GFN1-xTB (tight binding) run on TiS₂ in P3̄m1 (remark: doubtful: it relaxed to a cell whose proportions differ from the given one's by over 8%) finished: volume = 17.3 Å³/atom; vs lab value: volume 18.96 Å³/atom (diffraction)
DFT-PBE run on ScNi₅ in P6/mmm, +2.4% biaxial strain in the (10-10) plane finished: volume = 13.3 Å³/atom; vs lab value: unstrained ScNi5 (P6/mmm): volume 12.34 Å³/atom (diffraction)
SevenNet-0 (machine-learned potential) run on InZrCN in P4/mmm finished: lowest optical phonon at the zone centre (negative if imaginary) = 115.8 cm⁻¹
DFT-PBEsol run on Ti₃Mo₃Co₇ in R3m, -1.5% biaxial strain in the (11-20) plane finished: volume = 12.0 Å³/atom